crystal, symmetry, system, method, remark, conduction band minimum below the vacuum level [eV], measured
HfS3, -, 2D form, PBE, -, 4.82, -
In8Te4SeS3, -, 2D form, PBE+D3(BJ), doubtful, 3.89, -
monoclinic ZrTiO4, P2/c, "(001) surface, 10.3 Å film", vdW-DF-C09, -, 3.73, -
trigonal CuI, P3m1, "2D form, 1 layer", PBE+D3(BJ)+SOC, -, 2.09, CuI (F-43m): electron affinity = 3 eV
tetragonal InTe, I4/mcm, "(100) surface, 8.6 Å film", PBE, -, 4.42, -
tetragonal InAlN2, I-42d, "(110) surface, 10.1 Å film", PBE, -, 4.34, -
thortveitite-type Cd2V2O7, -, "(110) surface, 5.4 Å film", PBE, -, 4.66, -
trigonal CsRbSnF6, P3m1, "(11-20) surface, 12.4 Å film", HSE06, -, 2.36, -
β-Ga2O3, C2/m, "(100) surface, 6.0 Å film", revPBE+D3(BJ), -, 4.56, "electron affinity = 4 eV (single crystal, (100) face, photoemission spectroscopy)"
monoclinic NaBiO2, C2/c, "(001) surface, 9.6 Å film", PBEsol, -, 2.74, -
2H-WTe2, P63/mmc, "sheet, 2 layers", LDA, -, 3.90, -
monoclinic InAlO3, Cc, "(010) surface, 9.1 Å film", PBEsol, "doubtful: the cells may differ in a second way, such as a distortion that only some of them made, so their differences needn't come from the stated change", 4.60, -
trigonal GaAlNP, P3m1, "(11-20) surface, 7.0 Å film", PBEsol, -, 3.99, -
monoclinic HfZrO4, P21/m, "(010) surface, 3.6 Å film", PBEsol, -, 2.57, -
rock-salt ZnO, Fm-3m, "(110) surface, 9.0 Å film", HSE06, -, 4.60, ZnO (P63mc): electron affinity = 4.5 eV
monoclinic W2S3Se, Pm, "2D form, 1 layer", LDA, doubtful, 4.18, -
trigonal ZrSSe, P3m1, "2D form, 3 layers", PBE+D3(BJ), doubtful, 5.30, -
AuTeI, P21/c, "(001) surface, 7.1 Å film", r2SCAN, -, 4.70, -
GaAl4As5, Imm2, "(100) surface, 4.0 Å film", PBEsol, -, 3.75, -
B2 CsCl, -, "(110) surface, 11.2 Å film", PBE+D4, -, 1.03, -
Ga2TeSe, P3m1, "sheet, 2 layers", PBE+D3(BJ), doubtful, 3.87, -
B4 MgSe, -, "(11-20) surface, 6.3 Å film", revTPSS, -, 2.96, -
trigonal InGaNAs, P3m1, "(11-20) surface, 3.7 Å film", RPBE+D3, -, 3.39, -
β-Si3N4, -, "(0001) surface, 7.3 Å film", HSE06@PBE, -, 3.32, Si3N4 (amorphous): electron affinity = 2 eV
monoclinic Ge2SiN4, P21/m, "(010) surface, 7.6 Å film", HSE06@PBE, -, 4.62, -
alpha-PbO2-type SnO2, Pbcn, "(100) surface, 9.6 Å film", HSE06@PBE, -, 6.79, SnO2 (P42/mnm): electron affinity = 4.8 eV
trigonal Zn3SSe2, P3m1, "(11-20) surface, 8.0 Å film", PBEsol+D3(BJ), -, 3.74, -
1T-HfSe2, -, "2D form, 1 layer", HSE06@PBE, -, 4.61, -
monoclinic Te2As2S, C2/m, "(010) surface, 3.9 Å film", PBE, -, 4.17, -
tetragonal Pb2SSe, P4/nmm, "(100) surface, 8.6 Å film", LDA, -, 3.75, -
PbSnSTe, R3m, "(11-20) surface, 6.6 Å film", HSE06@PBE, -, 3.91, -
CdSb-type ZnSb, -, "(001) surface, 12.1 Å film", PBEsol, -, 4.46, -